Computed values

* trigonal ordered Si0.5Ge0.25Sn0.25 (P3m1), -1.2% equibiaxial strain in (10-10): PET-MAD-S 1.6 (machine-learned potential) E_strain 2.846 meV/atom, average of the two in-plane principal stresses (tension taken as positive) -1.650 GPa
* orthorhombic Co2Ni3Si10 (Immm), +2.4% [010] uniaxial strain: GGA-PBEsol DOS within ~0.4 eV of EF 0.174 states/eV per atom, E_strain 3.446 meV/atom, stress along the uniaxial loading direction (positive for tension) 3.375 GPa
* trigonal InBNSb (P3m1): SevenNet-0 (machine-learned potential) (remark: doubtful: it relaxed to a cell whose proportions differ from the given one's by over 8%) wavenumber of the lowest-lying optical phonon at the Brillouin zone centre (negative if imaginary) 62.90 1/cm
* cubic Ir (Im-3m): PET-OMat-S (machine-learned potential) atomic volume 15.1 Å³/atom [experiment: Ir (Fm-3m): volume = 14.15 Å³/atom (diffraction)]
* cubic ordered Ta0.5Nb0.5Mo2 (F-43m): GGA-PBEsol atomic volume 16.7 Å³/atom
* monoclinic Zr2Ta3C5 (C2/m): GGA-PBEsol DOS within ~0.2 eV of EF 0.295 states/eV per atom
* CrMoN2 (P-3m1): GGA-PBE (remark: doubtful) DOS within ~0.2 eV of EF 0.684 states/eV per atom, mean Fermi velocity ⟨vF⟩ 4.330 10⁵ m/s
* orthorhombic ordered W0.25Mo0.75Se0.5Te1.5 (Imm2): r²SCAN+rVV10 calculated energy band gap 0.76 eV
* trigonal Co3Cu (P-3m1): GGA-PBEsol atomic volume 10.6 Å³/atom
* trigonal TiWS2Se2 (P3m1): PBE+D3(BJ) formation enthalpy -0.92 eV/atom
* Ta2Nb2CN3 (P-6m2): GGA-PBE formation enthalpy -0.84 eV/atom
* cubic In2O (Pn-3m): GGA-PBEsol atomic volume 21.2 Å³/atom